Be2Zn5Se2Te5 [R3m] by HSE06 -> calculated smallest direct gap 1.957 eV
NaAgTa2N4 [P1], under 2 GPa pressure by LDA -> calculated smallest direct gap 1.819 eV
Ca3GeO [Imma], -1% strain applied along the [100] axis by HSE03 -> calculated smallest direct gap 0.457 eV; vs measured: Ca3GeO (Imma): optical gap 0.8 eV (from a Tauc plot for a direct gap, at room temperature, by diffuse reflectance, on a pressed powder)
Ta2O5 [C2/m], -1.2% strain applied along the [100] axis by HSE06 -> calculated smallest direct gap 4.736 eV; vs measured: unstrained Ta2O5 (Amm2): band gap 4.0 eV (powder, diffuse reflectance)
BaHOBr [P6_3mc] by HSE12 -> calculated smallest direct gap 6.240 eV, hole mass (harmonic mean over directions) 2.060 m_e
HfZrPtS6 [P3m1], lattice fixed to that of HfTiPtS6 by HSEsol -> calculated smallest direct gap 1.947 eV
Ag2MgSiS4 [Pmn2_1] by HSE06 -> calculated smallest direct gap 2.843 eV
wurtzite AlN [P6_3mc], shear strain of +3.38% between the [11-20] and [1-100] directions by HISS -> calculated smallest direct gap 6.758 eV, hole mass (harmonic mean over directions) 0.699 m_e, energy relative to the unstrained cell 5.183 meV/atom, shear stress 4.796 GPa; vs measured: unstrained AlN (wurtzite, P63mc): band gap 6.2 eV (300 K, direct)
CsBi4Te6 [C2/m] by HSE06 -> calculated smallest direct gap 0.820 eV, hole mass (harmonic mean over directions) 0.188 m_e; vs measured: band gap 0.1 eV (powder, 295 K, infrared diffuse reflectance)
Ga2Al4As3Sb3 [P3m1] by CAM-B3LYP -> calculated smallest direct gap 2.992 eV, median energy of the optical transitions 7.033 eV
PbZn3S2Se2 [Pmm2] by HSE06 -> calculated smallest direct gap 2.266 eV
ordered Sn0.375Si0.625 [Pmm2] by HSE06 -> calculated smallest direct gap 0.428 eV
La3LuSc2O9 [P3m1], (0001) in-plane biaxial strain of -3%, no out-of-plane cell relaxation by HSE06 -> calculated smallest direct gap 4.508 eV, hole mass (harmonic mean over directions) 8.975 m_e, energy relative to the unstrained cell 31.88 meV/atom, mean in-plane stress, positive in tension -12.75 GPa
Sr3GeO [Pnma], -1.2% uniaxial strain along [010] by HSE06 (remark: doubtful: the k-mesh, or the interpolation on it, may be too coarse) -> calculated smallest direct gap 0.894 eV
Ba3Sr2PbO6 [C2], lattice fixed to that of Ba3Sr2CaO6 by BLYP+D3(BJ) -> calculated smallest direct gap 2.778 eV
CaBeSbH [P3m1] by HSEsol -> calculated smallest direct gap 2.466 eV, hole mass (harmonic mean over directions) 0.431 m_e
Pb4SnSe5 [R-3m], under 3 GPa pressure by GW (G0W0 from r2SCAN) -> calculated smallest direct gap 0.171 eV
C3H6MoN2O6 [P21/m] by MS1 -> calculated smallest direct gap 3.042 eV
ordered PbZnS0.5Se1.5 [R3m] by HISS+SOC -> calculated smallest direct gap 1.592 eV
C13H10N4Te5 [C2], +1.5% isotropic strain within the (010) plane by r2SCAN+D4+SOC -> calculated smallest direct gap 1.478 eV
In2Ga3N5 [Cm] by HSE06 -> calculated smallest direct gap 1.665 eV; vs measured: In2Ga3N5 (alloy, P63mc): band gap 2.05 eV (film, optical transmission)
InPS2Se2 [P1] by GW (G0W0 from r2SCAN) -> calculated smallest direct gap 3.217 eV
Y4N2STe2 [C2/m], +1.6% strain along the [001] axis, no transverse cell relaxation by PBEsol -> calculated smallest direct gap 0.801 eV
tetragonal CaTiO3 perovskite, +2.4% strain along the [100] axis, no transverse cell relaxation by HSE06 -> calculated smallest direct gap 3.732 eV, energy relative to the unstrained cell 5.537 meV/atom, uniaxial stress, positive in tension 7.113 GPa; vs measured: unstrained CaTiO3 (orthorhombic perovskite, Pnma): smallest direct gap 3.5 eV (Gamma-Gamma, approximate)
C7H6Cl4N2O2 [Cc], under 8 GPa pressure by LDA -> calculated smallest direct gap 2.454 eV
Mg2MnWO6 [P2_1/c], spins antiparallel between neighbouring (001) planes by N12-SX -> calculated smallest direct gap 1.820 eV, largest spin moment on one atom 4.429 μB
Ba2Bi2O5 [P2_1/c] by r2SCANh -> calculated smallest direct gap 3.000 eV
PtZrTiSe6 [Cm] by HSE06 -> calculated smallest direct gap 1.055 eV
ordered Ba0.5Ca0.5TiO3 [Pmm2], +1.2% isotropic strain within the (100) plane by GW (G0W0 from r2SCAN) -> calculated smallest direct gap 4.462 eV
LiNi2IO6 [R3] by HSE06 -> calculated smallest direct gap 3.893 eV, largest spin moment on one atom 1.726 μB
C16H11N3 [P-1], under 1 GPa pressure by mTASK -> calculated smallest direct gap 2.376 eV
C5As4 [R3c] by HSE06+D3(BJ) -> calculated smallest direct gap 2.735 eV, hole mass (harmonic mean over directions) 0.916 m_e